According to MACE-MPA-0 (machine-learned potential), Au3C (space group No. 166) has a mean atomic volume of 19 Å³/atom.
Measurements on BN (P63/mmc) at ambient pressure find a volume of 9.04 Å³/atom (diffraction). According to DFT (LDA), h-BN (space group P63/mmc) (at 6 GPa) has a mean atomic volume of 8 Å³/atom.
At the SevenNet-0 (machine-learned potential) level, Cd2Pt3Si (space group No. 166) shows a mean atomic volume of 17 Å³/atom.
At the vdW-DF3-opt1 level, S2Se2SnW (space group No. 164) shows a mean atomic volume of 21 Å³/atom.
According to DFT-r2SCAN, KGeP (space group P3m1) has a mean atomic volume of 25 Å³/atom.
At the vdW-DF3-opt1 level, BCu3Mg (space group No. 221) shows a mean atomic volume of 12 Å³/atom.
According to DFT-PBEsol, Ir2Pt (space group No. 164) has a mean atomic volume of 14 Å³/atom.
Measurements on unstrained CaSiO3 (C2/c) find a volume of 13.27 Å³/atom (diffraction). According to DFT-r2SCAN, two-layer pseudowollastonite (CaSiO3) (space group C2/c) (+2% biaxial strain in the (001) plane) has a mean atomic volume of 13 Å³/atom.
At the DFT-r2SCAN level, BiK4Na2P (space group No. 187) shows a mean atomic volume of 35 Å³/atom.
According to DFT (LDA), BaHIS (space group No. 186) has a mean atomic volume of 31 Å³/atom.
According to MS0, Mg5S3SeTe (space group No. 44) has a mean atomic volume of 25 Å³/atom.
At the DFT-PBEsol level, AgI4Rb2Tl (space group No. 10) shows a mean atomic volume of 41 Å³/atom.
According to DFT (LDA), Br2I2Sn (space group No. 15) (external pressure of 4.5 GPa) has a mean atomic volume of 30 Å³/atom.
At the DFT (LDA) level, AuIr2Zn3 (space group No. 65) shows a mean atomic volume of 14 Å³/atom.
At the DFT-PBEsol level, Au2RhSc (space group No. 123) (ε_[110] = -1.5%, uniaxial) shows a mean atomic volume of 16 Å³/atom.
At the DFT-HSE06 level, LiNaAlGaS4 (space group I-4) shows a mean atomic volume of 22 Å³/atom.
At the MACE-MPA-0 (machine-learned potential) level, CaO6PdSb2 (space group No. 146) shows a mean atomic volume of 15 Å³/atom.
At the DFT-PBEsol level, HfO3Zn (space group No. 62) shows a mean atomic volume of 11 Å³/atom.
At the r2SCAN+rVV10 level, BrISr (space group No. 12) shows a mean atomic volume of 41 Å³/atom.
According to PBEsol+SOC, MoSi2-type AlAu2 has a mean atomic volume of 16 Å³/atom.
At the rMS-RPBEl level, CuHfZr2 (space group No. 123) (-0.8% equibiaxial strain in (001)) shows a mean atomic volume of 20 Å³/atom.
According to DFT (LDA), Hf3Sc2Zn (space group P4/mmm) has a mean atomic volume of 20 Å³/atom.
According to PET-MAD-S 1.6 (machine-learned potential), Al3GaN5Sc (space group No. 1) has a mean atomic volume of 11 Å³/atom.
In experiments on BiKSe2 (R-3m) at ambient pressure, the volume is 30.22 Å³/atom (298 K, diffraction). According to rev-vdW-DF2, BiKSe2 (space group No. 160) (external pressure of 3 GPa) has a mean atomic volume of 28 Å³/atom.